DFT results

WC predicts that calcium plutonium oxide (CaPuO4) [R-3m, No. 166] has a maximum site-projected spin moment of 2.202 μ_B. HISS gives strontium iron niobate [C2/m, No. 12] (-1.2% strain applied along the [010] axis) (remark: not the ground state) a maximum site-projected spin moment of 4.243 μ_B, a strain energy of 1.511 meV per atom and a tension-positive uniaxial stress of -3.286 GPa. PBEsol+U predicts that F2 Mn2 O1 Se2 Sr2 [I4/mmm, No. 139] (spins antiparallel between neighbouring (101) planes) has a maximum site-projected spin moment of 4.488 μ_B. DFT (PBEsol) gives gallium ferrite [P6_3/mmc, No. 194] (spiral magnetic structure, 90° turn angle) a maximum site-projected spin moment of 4.058 μ_B. As measured, FeGaO3 (Pna21) has an ordered moment of 4.5 μB (for Fe, Fe2 site). HSEsol predicts that Ca5CrNi2O8 [P4/mmm] has a maximum site-projected spin moment of 2.811 μ_B. HISS gives sodium chromium selenide (NaCrSe2) [P-3m1, No. 164] a maximum site-projected spin moment of 3.149 μ_B. As measured, NaCrSe2 (R-3m) has an ordered moment of 2.36 μB (for Cr, powder neutron diffraction). DFT (PBEsol) predicts that intermetallic VFe5Al2 [R-3m, No. 166] (remark: doubtful: a reported test of magnetic order or of stability may not show what is said of it) has a maximum site-projected spin moment of 2.356 μ_B. DFT (r2SCAN) gives Be3 Mn4 S6 Se1 [R3m, No. 160] a maximum site-projected spin moment of 4.443 μ_B.